At the r2SCAN level, ZnAuNi3 (C2/c, no. 15) shows a formation energy of -0.01 eV/atom.
According to r2SCAN, PdO2F (C222_1, no. 20) (-1.5% biaxial strain in the (010) plane) has a density of states within about 0.2 eV of the Fermi energy of 0.454 states/eV per atom, an E_strain of 2.540 meV/atom and a mean in-plane stress σ_∥ (positive = tensile) of -2.517 GPa.
According to optB88-vdW, In2Pd2Au7 (Immm, no. 71) (remark: doubtful: it includes the strain energy of another functional's geometry) has a formation energy of -0.13 eV/atom.
At the vdW-DF2 level, famatinite-type Cu3SbSe4 shows an atomic volume of 25.9 Å^3/atom. In experiments on it, the volume is 22.59 Å³/atom (diffraction).
According to rev-vdW-DF2, PtSnZrS6 (P3m1, no. 156) (+1% biaxial strain in the (0001) plane) has a hole effective mass m_h* harmonically averaged over directions of 1.391 m0, an E_strain of 2.073 meV/atom and a mean in-plane stress σ_∥ (positive = tensile) of 1.642 GPa.
According to r2SCAN, LiSc2OsO6 (P21/c) (+1.5% biaxial strain in the (001) plane) has a distance from lithium to the furthest atom in its first coordination sphere of 2.089 Å and a lattice strain Δd/d_0 of the (001) planes of -2.279 %.
According to r2SCAN+rVV10, ordered GaSe0.5S0.5 (R3m, no. 160) has a formation energy of -0.73 eV/atom.
At the r2SCAN+D4 level, In2TeS4 (C2/m) shows a formation energy of -0.52 eV/atom.